Calculated properties

Q: What does LDA give for NaCl-type lanthanum monosulfide (remark: the same as without the splitting, since it is a metal in LDA)?
A: The highest phonon at Γ with LO-TO splitting is 275 cm⁻¹.

Q: What does optB86b-vdW give for delta3-molybdenum mononitride?
A: The isotropic shear modulus is 219 GPa, the isotropic Young's modulus is 543 GPa, the isotropic Poisson's ratio is 0.242, the elastic constant C11 is 556 GPa, the elastic constant C12 is 200 GPa and the elastic constant C13 is 233 GPa.
Experimentally, it has a shear modulus of 190 GPa (ultrasonic sound velocities).

Task: estimate the LDA, Reuss's bound, as under hydrostatic pressure result for chromium(III) oxychloride (CrOCl) [#59].
Answer: bulk modulus 32 GPa
Experimentally, it has a bulk modulus of 29 GPa (orthorhombic FeOCl-type layered ambient phase, single crystal, single-crystal x-ray diffraction in diamond anvil cell).

Q: What does r2SCAN+rVV10 give for alpha-bismuth triborate?
A: The computed band gap is 4.28 eV.
In experiments on it, the band gap is 4.55 eV (single crystal).

Q: What does revTPSS give for zinc-blende indium phosphide?
A: The volume is 25.8 Å³/atom.
As measured, it has a volume of 25.03 Å³/atom (diffraction).

Task: estimate the r2SCAN+D3 result for zinc-blende ZnSe [F-43m].
Answer: computed band gap 1.94 eV
Experimentally, ZnSe (F-43m) has a band gap of 2.7 eV (bulk).

Task: estimate the LDA result for NaCl-type lutetium nitride.
Answer: computed band gap 0.00 eV
Measurements on LuN (Fm-3m) find a band gap of 1.55 eV (rock-salt).

Q: What does r2SCAN+D4 give for boron sulfide-I?
A: The lattice constant a is 4.002 Å, the lattice constant b is 10.739 Å, the lattice constant c is 18.763 Å and the cell angle β is 97.48 degrees.

Q: What does r2SCAN+rVV10 give for chalcopyrite cadmium germanium arsenide?
A: The cohesive energy is 3.01 eV per atom.

Task: estimate the CAM-B3LYP result for K3B6O10Br [R3m] (on the r2SCAN structure).
Answer: computed band gap 9.58 eV

Q: What does PBEsol give for cubic Laves phase LaPt2?
A: The volume is 19.4 Å³/atom.
Experiment gives it a volume of 19.58 Å³/atom (diffraction).

Task: estimate the vdW-DF2 result for A15 trichromium silicide.
Answer: magnetic moment 0.00 μB/atom

Q: What does r2SCAN give for Mn7SiO12 [#142]?
A: The isotropic shear modulus is 70.1 GPa, the isotropic Young's modulus is 187 GPa, the isotropic Poisson's ratio is 0.334, the elastic constant C11 is 279 GPa, the elastic constant C12 is 134 GPa and the elastic constant C13 is 140 GPa.

Q: What does AM05 give for GdFe3(BO3)4 [R32]?
A: The bulk modulus is 164 GPa.

Q: What does optB86b-vdW give for Ruddlesden–Popper Sr3Ti2O7 [I4/mmm]?
A: The lattice constant a is 3.903 Å and the lattice constant c is 20.345 Å.
In the lab, it shows a = 3.902, c = 20.371 Å (powder, X-ray diffraction).

Task: estimate the r2SCAN result for CrB [Cmcm].
Answer: formation energy -0.42 eV/atom
When CrB (Cmcm) is measured, the formation enthalpy is -75.4 kJ/mol (orthorhombic).